bct Sn [I4/mmm]
functional: rev-vdW-DF2
mean atomic volume: 27.7 Å³ per atom
measured: volume = 29.51 Å³/atom (diffraction)

LaNi2Sn2 [I4/mmm]
functional: r²SCAN
average DOS within approximately ±0.2 eV of the Fermi level: 0.759 states/eV per atom

ordered Hf0.5Zr0.5O2 [Pc]
functional: r²SCAN
remark: doubtful: it includes the strain energy of another functional's geometry
formation energy per atom: -3.86 eV atom⁻¹

ordered In0.5Ga0.5P0.5Sb0.5 [Pmm2]
functional: PET-OMat-S (machine-learned potential)
VRH shear modulus G: 27.40 GPa
Hill Young's modulus EH: 69.48 GPa

Ca2GeO4 (calcium orthogermanate) [P21/c]
functional: r²SCAN
me*: 0.45 m₀

Pb2SnTiO6 [Amm2], +0.5% biaxial strain in the (001) plane
functional: PET-OMAD-S (machine-learned potential)
mean atomic volume: 13.1 Å³ per atom

FeCoSi4 [R-3m]
functional: optB88-vdW
average DOS within approximately ±0.2 eV of the Fermi level: 0.606 states/eV per atom

ordered Sn0.5Ge0.5F4, sheet, at the lattice parameters of TiSnF8
functional: PBE
nearest-neighbor distance averaged over all atoms: 1.859 Å
vertical height h between the lowest and highest atoms: 3.790 Å
⟨dNN⟩ (Ge site, 6-fold coordination): 1.865 Å

ordered Ta0.5Nb0.5C [P-6m2], (0001) in-plane biaxial strain of +1.6%
functional: PBE
softest optical mode frequency at q = 0 (negative if unstable): 197.5 cm^-1

ordered Mg0.5Cd0.5Se [I-42d]
functional: PBEsol
density ρ: 4.506 g/cm³
nearest-neighbor distance averaged over all atoms: 2.585 Å
unit-cell parameter a: 6.001 Å
c-axis length: 12.06 Å
⟨dNN⟩ (Se site, 4-fold coordination): 2.603 Å

cubic titanium dioxide [Fm-3m]
functional: MACE-MPA-0 (machine-learned potential)
ΔE relative to the rutile structure: 246.1 meV atom⁻¹

cubic indium germanate, (001) in-plane biaxial strain of +3.6%
functional: r²SCAN
density ρ: 6.633 g/cm³
nearest-neighbor distance averaged over all atoms: 1.977 Å
shortest In–neighbor distance in the first coordination shell: 2.148 Å
largest In–ligand distance in the first coordination shell: 2.148 Å
out-of-plane strain ε⊥ for the (001) orientation: -2.115 %

VTiO3 [Pm-3m], external pressure of 4 GPa
functional: MACE-MPA-0 (machine-learned potential)
mean atomic volume: 11.3 Å³ per atom

InP (indium phosphide), uniaxial [111] strain of +1%
functional: PBE+D3(BJ)
me*: 0.04 m₀
measured: unstrained InP (F-43m): electron mass = 0.08 m_e (300 K)

TaRu3 [Pm-3m]
functional: PBEsol
bulk modulus B0: 307 GPa

ordered Ta1.5Nb0.5TiC3 [Pm], (001) in-plane biaxial strain of +2.25%
functional: PBE
unit-cell parameter a: 5.551 Å
cell parameter along the b axis: 3.211 Å
c-axis length: 7.576 Å
density ρ: 9.881 g/cm³
nearest-neighbor distance averaged over all atoms: 2.214 Å
shortest Nb–neighbor distance in the first coordination shell: 2.213 Å

B2 ruthenium aluminide, uniaxial [110] strain of +2.4%
functional: r²SCAN
mean atomic volume: 13.4 Å³ per atom
measured: unstrained RuAl (Pm-3m): volume = 13.39 Å³/atom (diffraction)

ordered Hg0.5Zn0.5Te [P-4m2], uniaxial [001] strain of -1.5%
functional: PBE
remark: without LO-TO splitting
highest optical phonon frequency at Γ: 161 cm^-1

Pt5AgCu3Al3 [P2/m]
functional: PBEsol
theoretical band-gap energy: 0.00 eV

Ta2CuAl [Pmmm]
functional: PBEsol
average DOS within approximately ±0.2 eV of the Fermi level: 0.533 states/eV per atom
average vF: 4.119 10⁵ m/s

SnAl [P63/mmc]
functional: MACE-MPA-0 (machine-learned potential)
mean atomic volume: 29.0 Å³ per atom

SrAl2ZrO6 [P4/mmm], external pressure of 2 GPa
functional: rigid-ion Morse (force field)
mean atomic volume: 10.1 Å³ per atom

BiInSe3, sheet
functional: HSE06
theoretical minimum direct band gap: 2.153 eV

In2Al2As3Bi [R3m]
functional: SevenNet-0 (machine-learned potential)
elastic stiffness coefficient c44: 14.90 GPa
Poisson's ratio νH in the Hill approximation: 0.349
polycrystalline longitudinal sound velocity: 3.590 km s⁻¹
shear sound speed (polycrystalline): 1.731 km s⁻¹
Debye temperature derived from elastic moduli: 190.0 K